Calculated properties

Calculations on Gd(NO₃)(OH)₂ [#4] with r2SCAN yield a V/N of 10 Å^3/atom. Experiment gives Gd(NO3)(OH)2 (P21) a volume of 10.11 Å³/atom (296 K, diffraction).
With BLYP, we obtain for AlB2-type LuB2 [P6/mmm] a V/N of 12 Å^3/atom. Experimentally, it has a volume of 11.26 Å³/atom (diffraction).